{"formula": "Sn3SiGe5C9", "sg": "P31m", "xc": "SevenNet-0 (machine-learned potential)", "V/N [Å3/atom]": 13}
{"formula": "Hf2GeTiO8", "sg": "P-4m2", "xc": "PBE", "calculated band gap [eV]": 1.3}
{"formula": "Fe3CoPt3Ni5", "sg": "Pmm2", "xc": "EAM (force field)", "G_Hill [GPa]": 54.97, "Hill-averaged Young's modulus [GPa]": 150.0, "isotropic Poisson ratio (VRH)": 0.364, "polycrystalline P-wave velocity [km/s]": 4.436, "aggregate shear-wave velocity VS [km/s]": 2.051, "elastic-constant Debye temperature TD [K]": 303.0}
{"formula": "nickel monoaluminide (NiAl)", "sg": "R-3m", "case": "-0.8% uniaxial strain parallel to [1-100]", "xc": "PBEsol", "V/N [Å3/atom]": 12, "experiment": "unstrained NiAl (Pm-3m): volume = 11.96 Å³/atom (diffraction)"}